Simulation summary

Q: What does DFT (r2SCAN) give for triclinic Y2CuGe4 (P-1)?
A: The density ρ is 6.41 g/cm^3, the decomposition energy ΔE_d (compound minus competing phases) is 17 meV/atom and the electronic density of states at the Fermi level N(E_F) is 0.24 per eV per atom.

Q: What does DFT (r2SCAN) give for rhombohedral SrCu2Ga(10-17) (R-3m)?
A: The surface formation energy is 0.98 J/m^2.

Q: What does DFT (r2SCAN) give for hexagonal Hf5ZnSb3 (P63/mcm)?
A: The atomic volume is 20.2 Å³ per atom.

Q: What does DFT (r2SCAN) give for tetragonal La2Rh2Sn (P4/mbm)?
A: The density ρ is 8.60 g/cm^3, the cohesive energy of the solid is 5.24 eV per atom and the electronic density of states at the Fermi level N(E_F) is 0.561 per eV per atom.

Task: estimate the hybrid DFT (HSE06) result for beta-BaHf(PO4)2.
Answer: theoretical E_g 6.26 eV

Task: estimate the r2SCAN+rVV10 result for monoclinic AgZnInTe3 (Cm).
Answer: density ρ 5.88 g/cm^3, decomposition energy ΔE_d (compound minus competing phases) 14 meV/atom and cohesive energy of the solid 2.88 eV per atom

Q: What does DFT (r2SCAN) give for ilmenite NiTiO3 (R-3)?
A: The maximum local moment m_max is 1.62 μ_B, the net magnetization is 0.00 T and the energy by which FM order is favored over the best competing order is -5 meV per magnetic atom.
As measured, NiTiO3 (R-3) has an ordered moment of 2.2 μB (trigonal, for Ni, 4.2 K) and a saturation moment per atom of 0.446 μB (in a saturating field, 1.5 K, pulsed-field magnetisation).

Task: estimate the derived from r2SCAN and from the RPA on formation and cohesion (on r2SCAN's orbitals) result for orthorhombic Ti3ZnO (Cmcm).
Answer: ΔE_f(RPA) − ΔE_f(DFT) 0.063 eV per atom

Q: What does PBE0 give for scheelite-type BaMoO4 (I41/a)?
A: The magnetization M is 0.00 μ_B/atom.

Task: estimate the DFT (r2SCAN) result for orthorhombic HfPtGe (Pnma) (no spin).
Answer: heat of formation -0.96 eV per atom

Q: What does DFT (r2SCAN) give for Sc3Co2Ga9 (Immm)?
A: The density ρ is 6.63 g/cm^3, the decomposition energy ΔE_d (compound minus competing phases) is 32 meV/atom, the cohesive energy of the solid is 3.85 eV per atom and the electronic density of states at the Fermi level N(E_F) is 0.19 per eV per atom.

Q: What does the RPA on a reaction (on r2SCAN's orbitals) give for monoclinic LiAs (P21/c)?
A: The RPA reaction energy for release of solid As is 0.04 eV per As atom.